Computed values

## MoIr4Al5 (P4/mmm, tetragonal)
r2SCAN meta-GGA results
formation energy: -0.8 eV/atom

## Au2MgSiSe2Te2 (C2), on the lattice of Au2CdSiSe2Te2
B3LYP results
computed smallest direct gap: 1.897 eV

## TiTaSi2 (P2/m)
r2SCAN+SOC results
formation energy: -0.2 eV/atom

## alpha-PbO2-type tin dioxide (Pbcn, orthorhombic)
r2SCAN meta-GGA results
static dielectric constant: 12
lab value: SnO2 (P42/mnm): static permittivity 9 (ceramic)

## Be6S5O (P31m, trigonal)
r2SCAN+D3(BJ) results
static dielectric constant: 8

## PdNiSi (P4/nmm)
GGA-PBEsol results
remark: without LO-TO splitting
highest zone-center phonon frequency: 437 cm-1

## yttrium platinum antimonide (YPtSb) (F-43m, cubic), uniaxial [111] strain of -2.25%, laterally clamped
r2SCAN0 results
computed smallest direct gap: 1.624 eV
lab value: unstrained YPtSb (F-43m): band gap 0.16 eV (high-temperature resistivity)

## MgNbPt2 (P4/mmm, tetragonal)
RPA@PBEsol results
remark: doubtful: it includes the strain energy of another functional's geometry
formation energy: -0.8 eV/atom

## Pd4GeSi (P4/mmm)
r2SCAN meta-GGA results
density of states within about 0.2 eV of the Fermi level: 0.318 states/eV per atom
Drude plasma energy (mean over directions): 6.837 eV
Drude plasma energy (in the basal plane): 5.766 eV
Drude plasma energy (along c): 8.588 eV
resistivity times mean free path, ρλ (mean over directions): 10.97 10⁻¹⁶ Ω m²
resistivity times mean free path, ρλ (in the basal plane): 15.62 10⁻¹⁶ Ω m²

## ZrSiC2 (P3m1, trigonal)
GGA-PBEsol results
shear modulus (Hill average): 52.08 GPa
Young's modulus (Hill average): 141.3 GPa
elastic constant C11: 270.2 GPa
elastic constant C12: 93.91 GPa
elastic constant C13: 132.0 GPa

## Ba4Sb2O (I4mm)
SG4 results
computed band gap: 0.5 eV

## V2Fe (Fddd, orthorhombic)
HSE06 hybrid DFT results
computed band gap: 0.0 eV